DFT results

optB86b-vdW run on PtIn2 [Fm-3m] finished: density of states within about 0.2 eV of the Fermi level = 0.388 states/eV per atom, mean Fermi velocity = 11.12 10⁵ m/s
DFT (PBEsol) run on rocksaline MoMgN2, under biaxial strain of -2% in the (0001) plane finished: lowest optical phonon at the zone centre (negative if imaginary) = 127.4 cm⁻¹, mean lattice thermal conductivity at 300 K = 68.93 W/(m K), lattice thermal conductivity across the c axis at 300 K = 85.88 W/(m K), lattice thermal conductivity along the c axis at 300 K = 35.04 W/(m K), mean lattice thermal conductivity at 300 K with a single isotope of each element = 87.62 W/(m K)
PBEsol on HSE06 bands + SOC run on MgGeN2 [#166], under biaxial strain of -1.5% in the (0001) plane finished: electron mobility at 300 K (mean over directions) = 458.6 cm²/(V s), electron mobility at 300 K (in the strained plane, on average) = 503.7 cm²/(V s), electron mobility at 300 K (normal to the strained plane) = 368.3 cm²/(V s), hole mobility at 300 K (mean over directions) = 78.94 cm²/(V s), hole mobility at 300 K (in the strained plane, on average) = 108.7 cm²/(V s), hole mobility at 300 K (normal to the strained plane) = 19.47 cm²/(V s)
DFT (PBEsol) run on hexagonal Li3P [P63/mmc] (remark: doubtful) finished: volume = 14.3 Å³/atom [experiment: volume 14.63 Å³/atom (167 K, diffraction)]
r²SCAN+rVV10 run on beta-PbF2 finished: volume = 17.1 Å³/atom [experiment: volume 18.02 Å³/atom (diffraction)]
DFT-LDA run on pyrite-type PdSb2 finished: volume = 22.4 Å³/atom [experiment: volume 22.51 Å³/atom (diffraction)]
DFT (PBEsol) run on WTa2CN2 [#156] (remark: doubtful) finished: resistivity from phonons at 300 K (in the basal plane) = 25.61 μΩ cm, resistivity from phonons at 300 K (along c) = 60.02 μΩ cm, electron-phonon coupling constant λ = 0.079, electrons' mean free path at 300 K = 26.06 nm
DFT-LDA run on CsCl-type RuSc finished: volume = 15.5 Å³/atom [experiment: volume 16.43 Å³/atom (diffraction)]
DFT-LDA run on vacancy-ordered double perovskite SnCs2Br6 (remark: doubtful: it includes the strain energy of another functional's geometry) finished: formation energy = -1.55 eV/atom
r²SCAN0 run on RbCs3Br4 [#221] finished: computed band gap = 6.53 eV
PET-OMAD-S (machine-learned potential) run on AlAgPtRu [#216] finished: bulk modulus = 199 GPa
DFT (PBEsol) run on Mo2SrBaO8 [#82] finished: formation energy = -2.63 eV/atom
PET-OMAD-S (machine-learned potential) run on Sc2Si [#194] finished: formation energy = -0.63 eV/atom
DFT (PBEsol) run on A15 AuV3 [#223] finished: volume = 13.9 Å³/atom [experiment: AuV3 (Pm-3m): volume 15.57 Å³/atom (diffraction)]
GW (G₀W₀@PBEsol) run on zuktamrurite (FeP2) finished: computed band gap = 0.53 eV [experiment: band gap 0.37 eV]
DFT (PBE) run on Au [Fm-3m], -2% biaxial strain in the (001) plane finished: density of states within about 0.2 eV of the Fermi level = 0.283 states/eV per atom, mean Fermi velocity = 13.71 10⁵ m/s, Drude plasma energy (mean over directions) = 8.912 eV, Drude plasma energy (in the basal plane) = 8.906 eV, Drude plasma energy (along c) = 8.923 eV, resistivity times mean free path, ρλ (mean over directions) = 8.629 10⁻¹⁶ Ω m² [experiment: unstrained Au (Fm-3m): plasma energy 9.1 eV (Drude model parameter), plasma energy 8.6 eV (Drude model), plasma energy 9 eV (Drude, interband term separate)]
DFT (PBEsol) run on SrCuP [P63/mmc] (remark: without LO-TO splitting) finished: highest zone-center phonon = 274 cm-1
DFT (PBEsol) run on AlInNSb [#160] finished: resistivity times mean free path, ρλ (along c) = 56.91 10⁻¹⁶ Ω m²
r2SCAN meta-GGA run on RhRu [#164] finished: formation energy = -0.01 eV/atom
Stillinger-Weber (force field) run on Zn2HgS3 [#119] finished: bulk modulus = 77 GPa
DFT (PBE) run on Si4GeC3 [#215] (remark: doubtful) finished: density of states within about 0.4 eV of the Fermi level = 0.113 states/eV per atom
MS2 run on MgCdSSe [#160] finished: electron effective mass = 0.19 m_e
DFT (PBEsol) run on B2 ScCu [Pm-3m] finished: density of states within about 0.2 eV of the Fermi level = 0.663 states/eV per atom, mean Fermi velocity = 4.940 10⁵ m/s, shear modulus (Hill average) = 43.98 GPa, Young's modulus (Hill average) = 114.7 GPa, elastic constant C11 = 142.3 GPa, elastic constant C12 = 75.27 GPa
DFT (PBEsol) run on C15 Rh2La, at the lattice parameters of LaPt2 finished: mean distance to the nearest neighbour = 2.897 Å, mean distance from the Rh site to its 6 nearest neighbours = 2.739 Å